Rh2SnV (space group I4/mmm), +0.5% biaxial strain in the (001) plane
functional: SCAN
computed energy gap: 0.00 eV

Ba2F2GaInO4 (space group I4/mmm)
functional: DFT-r2SCAN
mean atomic volume: 14.1 Å^3/atom

CdCu2MgO4 (space group Pm)
functional: DFT-PBE
remark: doubtful: the cell isn't fully relaxed
total magnetic moment per atom: 0.00 μB per atom

LiSc (space group P4/mmm)
functional: DFT (LDA)
electronic DOS in a window of about ±0.2 eV centered on the Fermi energy: 1.323 states/eV per atom

Nb2C (space group P-3m1)
functional: DFT-PBE
remark: doubtful: it includes the strain energy of another functional's geometry
formation energy from the elements: -0.54 eV per atom
experiment: Nb2C (β): formation enthalpy -195 kJ/mol (298.15 K)

SSb4Se2Te3 (space group Cm), +3% biaxial strain in the (010) plane
functional: DFT-PBEsol
maximum first-shell S–neighbour separation r_max: 2.582 angstrom
lattice strain Δd/d0 of the (010) planes: -1.322 %

Ni3PtSi4 (space group R3), -4.5% biaxial strain in the (0001) plane
functional: DFT-PBEsol
electronic DOS in a window of about ±0.2 eV centered on the Fermi energy: 0.439 states/eV per atom
energy relative to the unstrained structure: 29.62 meV atom⁻¹
mean in-plane stress σ∥ (positive = tensile): -9.022 GPa

MoSeTe (space group P6_3mc)
functional: rev-vdW-DF2
lowest q = 0 optical phonon frequency ν_opt (minus sign if imaginary): 24.19 cm⁻¹

Cl6LaY (space group P-6), +3% biaxial strain in the (0001) plane
functional: HSE03
computed lowest direct bandgap: 5.091 eV

O6Pb2TiZr (space group Pmm2)
functional: DFT-PBE
computed energy gap: 2.22 eV

B4ReTc (space group C2/m), +1.5% biaxial strain in the (001) plane, other dimensions held
functional: DFT-PBE
computed energy gap: 0.00 eV

ferroelectric LiNbO3 (space group R3c)
functional: DFT-r2SCAN
unit cell dimension a: 5.137 angstrom
lattice parameter c: 13.88 angstrom
density ρ: 4.642 g/cm3
mean distance to the closest neighbouring atom: 1.913 angstrom
shortest O nearest-neighbour distance: 1.879 angstrom
maximum first-shell O–neighbour separation r_max: 2.239 angstrom
experiment: a = 5.152, c = 13.834 Å (powder XRD), density 4.64 g/cm³ (298 K)

Au4In6Rb (space group P-6m2)
functional: DFT-r2SCAN
electronic DOS in a window of about ±0.4 eV centered on the Fermi energy: 0.316 states/eV per atom

As2Ga3Sb (space group P3m1)
functional: DFT (LDA)
remark: without LO-TO splitting
highest optical phonon frequency at Γ: 266 cm⁻¹

beta1-PdZn, -1.6% uniaxial strain along [001]
functional: DFT-PBEsol
unit cell dimension a: 2.870 angstrom
lattice parameter c: 3.318 angstrom
density ρ: 10.44 g/cm3
mean distance to the closest neighbouring atom: 2.621 angstrom
shortest Pd nearest-neighbour distance: 2.621 angstrom
maximum first-shell Pd–neighbour separation r_max: 2.870 angstrom
experiment: unstrained PdZn (P4/mmm): a = 2.899, c = 3.346 Å (diffraction)

C7Si5 (space group C2)
functional: DFT-PBEsol
mean atomic volume: 9.7 Å^3/atom